Simulation summary

- K₆Si₂O₇ (P2₁/c, #14): r²SCAN+rVV10 shear modulus 25 GPa, Young's modulus 65 GPa
- Ba₃VO₃(BO₃) (P2₁, #4): DFT (r2SCAN) density 5.29 g/cm³, energy above competing phases 34 meV/atom, cohesive energy 6.01 eV/atom
- KPbBi (Pnma, #62): hybrid DFT (HSE06) computed band gap 0.00 eV
- LaPt₄Cd (F4̄3m, #216): DFT (r2SCAN) volume 18.8 Å³ per atom
- LaIrGe3 (I4mm): DFT (r2SCAN) computed band gap 0.00 eV; vs measured: band gap 0 eV (a metal, no gap)
- nickel disulphide (NiS₂) (Pnnm, #58): HSE06+D3 formation energy -0.67 eV per atom; vs measured: NiS2 (Pa-3): formation enthalpy -124.9 kJ/mol, or -0.4315 eV/atom (298 K)
- RbMn₂AlO₆ (P3̄1c, #163): r²SCAN+rVV10 bulk modulus 76 GPa
- K₂EuTa₂O₇ (I4/mmm, #139): DFT (r2SCAN) largest atomic moment 6.71 μB, magnetisation 0.00 T, size of the spin polarisation at Fermi level 0.0 %, lead of parallel spins over the best other order -4 meV per magnetic atom
- RbY₂Cl₇ (C2/m, #12), spin-restricted: DFT (r2SCAN) density 2.98 g/cm³, cohesive energy 4.39 eV/atom
- Lu₂GaAlO₆ (P2₁/c, #14): hybrid DFT (HSE06) formation energy -3.11 eV per atom
- CaAgBr3 (R-3m): optB86b-vdW magnetic moment 0.00 μB per atom
- NaMnCl₄ (Fdd2, #43): DFT (r2SCAN) density 2.52 g/cm³, energy above competing phases 26 meV/atom, cohesive energy 3.16 eV/atom